Computed values

Calculations on a neutral N interstitial in Mg2SnSiN4 [I-4] (32-atom cell, from the pure elements) with LDA yield a defect formation enthalpy ΔHf of 3.13 eV. Calculations on a neutral vacancy on the selenium sublattice (V_Se) (site 3 of 4) in ordered Ta₀.₂₅Nb₀.₇₅Se₂ [P2/m, #10] (24-atom supercell, referenced to the pure elements) with SevenNet-l3i5 (machine-learned potential) yield a defect formation enthalpy ΔHf of 2.69 eV. Calculations on a neutral vacancy on the sulfur sublattice (V_S) in ordered GeS₀.₂₅Te₀.₇₅ [Cm, #8] (32 atoms per supercell) with r²SCAN yield a mean outward relaxation of the nearest neighbours around the defect of -0.710 Å and a greatest distance moved by any host atom of 2.350 Å. With PW91, we obtain for BaAu2PbO4 [C2/m] (remark: doubtful: it includes the strain energy of another functional's geometry) a ΔHf of -1.07 eV/atom. Calculations on ordered ZnTe₀.₅Se₀.₅ [P4̄m2, #115] with PET-MAD-S 1.6 (machine-learned potential) yield a largest normal-mode wavenumber at the simulation cell's Brillouin-zone center of 201.7 cm⁻¹. Calculations on Si substituting for B (next to 6 B) in B6As [R-3m] (1 in 24) with r²SCAN yield a unit cell dimension a of 6.178 Å, a lattice parameter c of 12.16 Å, an avg. dopant–NN distance (6 neighbors) of 2.037 Å and a relative change in mean atomic volume of 3.933 %. Calculations on Pb₆S₃Se₂Te [C2/m, #12] with PBEsol yield a D_calc of 8.080 g/cm^3, an average nearest-neighbor distance ⟨dNN⟩ of 2.973 Å, a unit cell dimension a of 7.421 Å, a unit cell dimension b of 12.87 Å, a lattice parameter c of 7.421 Å and an angle β between the conventional lattice vectors a and c of 109.6 deg. With LDA, we obtain for a two-dimensional (2D) nanosheet of GST124 [R3m, #160] (1L) a cleavage energy Ecl of 0.42 J/m2. With PBEsol, we obtain for a two-dimensional (2D) nanosheet of niobium disulfide a mean density of states in a window of roughly ±0.4 eV centred on EF of 0.498 states/eV per atom and a mean in-plane stiffness (2D Young's modulus) of 86.55 N/m. Calculations on a (112̄0) slab of C₂SiTa [R3m, #160] (t_film = 4.8 Å) with PBE yield a WF of 4.52 eV. Calculations on C₂NNbTaV [Pm, #6] with PBEsol yield an average nearest-neighbor distance around N (CN = 5) of 2.095 Å and an average nearest-neighbor distance around C (CN = 5) of 2.115 Å. With MACE-MPA-0 (machine-learned potential), we obtain for neutral interstitial tin (Snᵢ) in alpha-PbO2-type tin dioxide [Pbcn, #60] (48-atom supercell, O-rich conditions) a defect formation enthalpy ΔHf of 10.67 eV. With PBE, we obtain for P substituting for Te (6-fold site) in a sheet of SnSb2Te4 (25% P) a calculated largest energy gap near the Fermi level of 0.480 eV and a calculated energy gap between occupied and unoccupied states of 0.000 eV. Calculations on dinickel silicide [Fm3̄m, #225] with PBE yield a cell volume per atom of 12.5 Å³/atom. As measured, Ni2Si (P63/mmc) has a volume of 10.51 Å³/atom (diffraction). Calculations on a (110) slab of ordered Hf₀.₅Ti₀.₅N [P4/mmm, #123] (t_film = 4.4 Å) with PBE yield a mean density of states in a window of roughly ±0.2 eV centred on EF of 0.539 states/eV per atom. Calculations on a (110) slab of L10 iron platinum [P4/mmm, #123] (t_film = 5.7 Å) with MACE-MPA-0 (machine-learned potential) yield an E_surf of 2.06 J/m2. With PBEsol, we obtain for a film with its surfaces parallel to the (110) planes of Al₂CuIr (t ≈ 8 Å, outermost Al atoms replaced with Ti) a mean density of states in a window of roughly ±0.2 eV centred on EF of 0.618 states/eV per atom, a near-EF spin polarization of 3.99 % and a highest spin moment of any atom of 0.071 μ_B. With LAK, we obtain for Ge₂N₂O [Cmc2₁, #36] (remark: doubtful: it includes the strain energy of another functional's geometry) a ΔHf of -0.67 eV/atom. With PBEsol, we obtain for orthorhombic magnesium germanium nitride a cell volume per atom of 11.8 Å³/atom. Calculations on a (010) slab of monoclinic strontium zinc tungstate (t_film = 5.6 Å) with PBE0@PBE yield a VBM depth below vacuum of 6.89 eV. With HSE06@PBE, we obtain for In3GaTeSe3 [P3m1] a calculated largest energy gap near the Fermi level of 0.550 eV and a calculated energy gap between occupied and unoccupied states of 0.550 eV. With r²SCAN, we obtain for a neutral Cu vacancy in RuCu2Al6 [P-3m1] (36-atom cell, from the pure elements) a defect formation enthalpy ΔHf of 1.00 eV. Calculations on a neutral vacancy on the boron sublattice (V_B) in boron phosphide [Imm2, #44] (biaxial ε∥ = -1.2% on (110), 32 atoms/cell) with PBEsol yield a mean outward relaxation of the nearest neighbours around the defect of -0.024 Å and a greatest distance moved by any host atom of 0.039 Å. Calculations on a (001) slab of rutile-type iridium oxide (t_film = 8.0 Å) with LDA yield a WF of 4.84 eV.